Computed values

PET-MAD-S 1.6 (machine-learned potential) run on Sr2PdLiN (space group P4/mmm) finished: volume = 21 Å³ per atom
GFN1-xTB (tight binding) run on BeCu2BrCl3 (space group Cm), (010) in-plane biaxial strain of -0.8% finished: volume = 22 Å³ per atom
PET-OMat-S (machine-learned potential) run on Cr2IrRh (space group P4/mmm) finished: volume = 13 Å³ per atom
PBEsol run on ordered In0.8Ga0.2As0.2Sb0.8 (space group R3m) finished: formation energy = -0.1 eV per atom
PBEsol run on rock-salt CaO (space group Fm-3m) finished: calculated band gap = 3.5 eV [experimental value: optical gap = 6.9 eV (at an unstated temperature)]
r2SCAN run on Si3GeSn2 (space group I-4m2), (001) biaxial strain, ε_∥ = +3%, ε_⊥ = 0 finished: energy relative to the unstrained cell = 20.63 meV/atom, mean in-plane stress, positive in tension = 4.176 GPa
r²SCAN+D4 run on AlGa2PAs2 (space group I-4m2), +3% uniaxial strain parallel to [100] finished: static dielectric constant = 12
HSE06 run on GeSi2 (space group P-3m1), at 1 GPa finished: calculated band gap = 1.1 eV